1. zirconium orthogermanate (ZrGeO4) (I-4m2): PET-OMAD-S (machine-learned potential) (remark: without LO-TO splitting) highest Γ-point phonon frequency 711 cm^-1 [measured: ZrGeO4 (I41/a): highest zone-centre phonon 802 cm⁻¹ (powder, Raman spectroscopy)]
2. CsCl-type ScAl: DFT (PBE) (remark: without LO-TO splitting) highest Γ-point phonon frequency 279 cm^-1
3. Pd2SeTe (P-6m2), -2% biaxial strain in the (0001) plane: DFT (PBE) (remark: without LO-TO splitting) highest Γ-point phonon frequency 161 cm^-1
4. zinc-blende cadmium(II) telluride: Stillinger-Weber (force field) (remark: without LO-TO splitting) highest Γ-point phonon frequency 170 cm^-1 [measured: highest zone-centre phonon 141 cm⁻¹ (Raman scattering)]
5. Cd2 Se1 Te1 (P3m1), -0.8% biaxial strain in the (0001) plane: bond-order (force field) (remark: without LO-TO splitting) highest Γ-point phonon frequency 216 cm^-1
6. As1 In4 Sb3 (Amm2): DFT (PBEsol) (remark: without LO-TO splitting) highest Γ-point phonon frequency 193 cm^-1
7. C1 V2 (P-3m1): DFT (PBEsol) (remark: without LO-TO splitting) highest Γ-point phonon frequency 703 cm^-1
8. Al1 Ga2 In1 O6 (R3): MACE-MPA-0+D3(BJ) (machine-learned potential) (remark: without LO-TO splitting) highest Γ-point phonon frequency 663 cm^-1
9. calcium metastannate (CaSnO3) (Pm-3m), on the lattice of CaTiO3: WC (remark: without LO-TO splitting) highest Γ-point phonon frequency 998 cm^-1
10. ZB gallium monoarsenide, -1.5% biaxial strain in the (001) plane: revPBE (remark: without LO-TO splitting) highest Γ-point phonon frequency 258 cm^-1 [measured: unstrained GaAs (F-43m): highest zone-centre phonon 269.1 cm⁻¹ (polycrystal, 295 K, micro-Raman)]
11. YNdO3 (P3m1): MACE-MPA-0 (machine-learned potential) (remark: without LO-TO splitting) highest Γ-point phonon frequency 472 cm^-1
12. B20 cobalt monosilicide, +3% shear strain between [001] and [110]: DFT (PBE) (remark: without LO-TO splitting) highest Γ-point phonon frequency 432 cm^-1 [measured: unstrained CoSi (B20 cubic, P213): highest zone-centre phonon 423.4 cm⁻¹ (single crystal, 40 K, inelastic neutron scattering)]